{"compound": "CdI2-type ZrSe2", "method": "rVV10", "remark": "without LO-TO splitting", "top zone-centre optical mode [cm⁻¹]": 234}
{"compound": "colquiriite LiCaAlF6", "method": "rVV10", "mean atomic volume [Å³ per atom]": 11.8, "experiment": "volume = 11.63 Å³/atom (diffraction)"}
{"compound": "cubic SrF2", "method": "DFT (LDA)", "ε_∞": 2.33, "experiment": "electronic permittivity = 2.08 (square of refractive index, labelled sodium D line)"}
{"compound": "Mg3Al2Si3O12", "space_group": "Ia-3d", "system": "on the r2SCAN structure", "method": "DD-r2SCANH", "calculated band-gap energy [eV]": 9.20, "experiment": "band gap = 8.7 eV (pyrope, 300 K, normal-incidence specular reflectance)"}